Simulation summary

Crystal	Space group	System	measured	Method	Remark	Result
dibasic lead sulfate (Pb3SO6)	P21/m, monoclinic	-	volume 16.23 Å³/atom (diffraction)	rev-vdW-DF2	-	average volume per atom 16.5 Å³ per atom
Ga3As2Sb	Imm2	-	-	PBE	doubtful: it includes the strain energy of another functional's geometry	E_f -0.26 eV atom⁻¹
C	Fd-3m, cubic	(110) surface plane, slab thickness 20.1 Å, H-passivated	bulk C (diamond, Fd-3m): band gap 5.45 eV (298 K)	PBE+D3(BJ)	doubtful	calculated band-gap energy 3.78 eV
GeSiC2	P3m1, trigonal	Ge(C)× (next to 4 Si), 32-site supercell	-	PBE+D3(BJ)	-	calculated largest gap near E_F 0.223 eV; calculated gap between the highest occupied and lowest unoccupied levels 0.223 eV